Sc3Hf4 (space group P63/m) / r2SCAN / Re(ε) at 633 nm: 4.4 / ε″(633 nm): 21
YMgAgAu (space group F-43m) / r2SCAN / Y 4d PDOS at EF (states/eV/Y atom): 1.18 / Ag 4d PDOS at EF (states/eV/Ag atom): 0.055 / Au 5d PDOS at EF (states/eV/Au atom): 0.074
double perovskite Ba2ScTaO6 / GW (G0W0@r2SCAN) / calculated VBM–CBM gap: 5.21 eV; vs observed: band gap 4.66 eV (powder, diffuse reflectance)
La2PdAu2 (space group C2/m) / r2SCAN / V/N: 25.1 Å3/atom
K5WO6 (space group C2/m) / r2SCAN / density of states at the Fermi level with spin-orbit coupling: 0.66 per eV per atom / SOC-corrected cohesive energy: 4.28 eV per atom
CsRb3Hg2Pb2 (space group Pm) / HSE06 / calculated VBM–CBM gap: 0.50 eV
C18H5F5 (space group P-1) / r2SCAN+rVV10 / energy separation ΔE to the next valence band: 0.02 eV
Sc3Al3C2O5 (space group P63/mmc) / r2SCAN with spin–orbit coupling / SOC-corrected r2SCAN band gap: 0.63 eV
KCaMnBr6 (space group P-31c) / r2SCAN+U+rVV10 / formation energy per atom: -1.56 eV per atom
CsTl3Br8 (space group P-3m1) / r2SCAN+rVV10 / energy separation ΔE to the next valence band: 0.07 eV
rhenium dioxide trifluoride (ReO2F3) (space group P21/c) / r2SCAN+rVV10 / mean Re Bader volume: 9.0 Å³ / mean O Bader volume: 14.8 Å³ / mean F Bader volume: 13.4 Å³
CsTlSc2S4 (space group P-6m2) / r2SCAN / per-atom electron population of the occupied S(3p) states: 4.9 / centre of gravity of the occupied S 3p states with respect to the top of the valence band: -2.31 eV
Ti2AuB2 (space group Cmmm) / r2SCAN / interband ε2 at 0.5 eV: 45 / interband ε2 at 0.75 eV: 27 / interband ε2 at 1 eV: 23 / interband ε2 at 1.25 eV: 21 / interband ε2 at 1.5 eV: 18 / interband ε2 at 2 eV: 19
ScRu2Si2 (space group I4/mmm) / r2SCAN / Re(ε) at 633 nm: 5.1 / ε″(633 nm): 15
CaNiPt2 (space group R-3m) / r2SCAN / Ca 3d PDOS at EF (states/eV/Ca atom): 0.12 / Ni 3d PDOS at EF (states/eV/Ni atom): 0.88 / Pt 5d PDOS at EF (states/eV/Pt atom): 0.48
Y2Cu2Ge3 (space group Cmcm) / r2SCAN / per-atom electron population of the occupied Y(4d) states: 2.2 / band center ε_4d − EF of occupied Y states: -2.99 eV / per-atom electron population of the occupied Cu(3d) states: 9.7 / band center ε_3d − EF of occupied Cu states: -3.68 eV / per-atom electron population of the occupied Ge(4s) states: 1.3 / band center ε_4s − EF of occupied Ge states: -9.46 eV